Calculated properties

PBEsol predicts that a neutral V_Al center (site 1 of 2) in Al2GaInN4 [P-42c] (32-atom cell, chemical potentials of the pure elements) has a defect formation enthalpy ΔH$_{f}$ of 9.36 eV.
LDA gives neutral Mg on the Ge site in MgAl$_{2}$GeN$_{4}$ [Pm] (supercell size: 32 atoms) a total spin moment per cell of 1.998 μ_B and a maximum atom-resolved spin moment of 0.568 μ_B.
PBEsol gives a thin film exposing the (100) face of Sr$_{2}$RhCuO$_{6}$ (~10 Å thick, outermost O replaced by S) a near-Fermi-level density of states (DOS, window half-width ≈ 0.2 eV) of 0.567 states/eV per atom, a spin polarization near the Fermi level of -35.18 % and a maximum atom-resolved spin moment of 0.813 μ_B.
SevenNet-l3i5 (machine-learned potential) predicts that the neutral Li interstitial in CdZnIn$_{4}$O$_{8}$ [C2/m] (28-atom supercell, referenced to the pure elements) has a defect formation enthalpy ΔH$_{f}$ of -1.13 eV.
r²SCAN gives the (0 1 0) surface of TiPt [Pnma] (8.9 Å thick film) a workfunction of 4.75 eV.
r²SCAN gives Pb$_{2}$Ti$_{3}$O$_{8}$ [C2/m] a calculated bandgap of 2.00 eV.
HSE12s gives Al on the Ga site (12-fold site) in YCu$_{4}$Ga$_{6}$ [P$\bar{6}$m2] (on 1 of 18 sublattice sites) a near-Fermi-level density of states (DOS, window half-width ≈ 0.4 eV) of 0.281 states/eV per atom.
r²SCAN gives the (1 1 0) surface of Co$_{3}$Zn [P4/mmm] (7.1 Å thick film) a calculated bandgap of 0.00 eV.
HSE06 predicts that the (1 0 0) surface of AuCuZn$_{2}$ [Pmmn] (6.6 Å thick film) (remark: doubtful: it includes the strain energy of another functional's geometry) has a surface formation energy of 0.90 J/m^2.
PBEsol gives W on the Zr site in ZrTi$_{4}$Co [P4/mmm] (on 1 of 4 sublattice sites) (remark: doubtful) a total spin moment per cell of 0.892 μ_B and a maximum atom-resolved spin moment of 0.346 μ_B.
HSE12 predicts that the (010) surface of InAl4As2Sb3 [Cm] (6.4 Å film) has an electron affinity of 4.61 eV.
HSE06 predicts that P on the Se site (site 1 of 2) in Hg$_{2}$Zn$_{2}$SeTe$_{3}$ [Pm] (on 1 of 4 sublattice sites) (remark: doubtful: it includes the strain energy of another functional's geometry) has a ΔE$_{sub}$ of 1.54 eV.
r²SCAN gives the (110) surface of Mo2GeSi3 [P4mm] (4.6 Å film) an avg. NN distance r$_{NN}$ of 2.511 Å, a separation of the film's two opposite outermost atomic planes of 2.662 Å and a minimum interatomic distance of 2.476 Å.
PBEsol+D3(BJ) predicts that a (11-20) film of LiSn3BiTe5 (about 9 Å thick (on the ordered crystal's own axes)) has a valence band maximum below the vacuum level of 4.42 eV.
r²SCAN predicts that monoclinic ferric arsenate [P2$_{1}$/c] (remark: not the ground state) has a lattice constant a of 5.044 Å, a length of lattice vector b of 8.142 Å and a c of 7.969 Å. As measured, it has a = 5.012 Å (neutron powder diffraction, on the paper's own axes).
PBEsol gives Cs3RbK2Sb2 [No. 156] (remark: doubtful: the gap is so narrow that the bands may be inverted) a direction-averaged hole mass m$_{h}$ (harmonic mean) of 1.185 m₀.
HLE17 gives a sheet of Mg3Sn5O8 [Cmm2] (2 layers) (remark: doubtful) a direction-averaged hole mass m$_{h}$ (harmonic mean) of 1.626 m₀.
PBEsol gives Ti$_{2}$TaNi [P4/mmm] (remark: doubtful: it relaxed to a cell whose proportions differ from the given one's by over 8%) a bulk elastic modulus of 162 GPa.
vdW-DF-cx gives MgZn$_{6}$Te$_{7}$ [R3m] a calculated largest E$_{g}$ near the Fermi energy of 1.391 eV and a calculated HOMO-LUMO gap of 1.391 eV.
r²SCAN gives the (111) surface of L12 CrPt3 [Pm-3m] (4.5 Å film) (remark: doubtful) a surface formation energy of 1.85 J/m^2.
HSE06 gives In$_{6}$GaAs$_{7}$ [Cm] a calculated largest E$_{g}$ near the Fermi energy of 0.333 eV and a calculated HOMO-LUMO gap of 0.333 eV.
TM gives the (1 1 0) surface of Y$_{2}$SbTe [P4/mmm] (18.3 Å thick film) (remark: doubtful) a workfunction of 3.30 eV.
LDA gives Pb on the In site (site 1 of 4) in In$_{4}$Ga$_{4}$Se$_{7}$Te [Pm] (on 1 of 8 sublattice sites) (remark: doubtful) a total spin moment per cell of 0.174 μ_B and a maximum atom-resolved spin moment of 0.037 μ_B.
LDA (VWN) gives the neutral H interstitial in TiCo$_{2}$Al$_{2}$ [I4/mmm] (supercell size: 25 atoms) a near-Fermi-level density of states (DOS, window half-width ≈ 0.4 eV) of 0.974 states/eV per atom, a spin polarization near the Fermi level of -32.53 % and a maximum atom-resolved spin moment of 1.302 μ_B.